Benchmark for CeMn2Ge2 (I4/mmm)

Net moment. Calculations give 0 μB/atom with r2SCAN and 0.779 μB/atom with PBEsol. Experiment gives 0.62 μB (saturation moment per atom, ThCr2Si2 type, powder, 4.2 K, at 20 kOe, Faraday method).

Lattice constant c. Calculations give 10.67 Å with PBEsol. Experiment gives 10.872 Å (ThCr2Si2-type tetragonal, 4 K, neutron powder diffraction) and 10.928 Å (ThCr2Si2 type, powder, X-ray diffraction).

Lattice constant a. Calculations give 3.936 Å with PBEsol. Measurements give 4.135 Å (ThCr2Si2 type, powder, X-ray diffraction) and 4.117 Å (ThCr2Si2-type tetragonal, 4 K, neutron powder diffraction).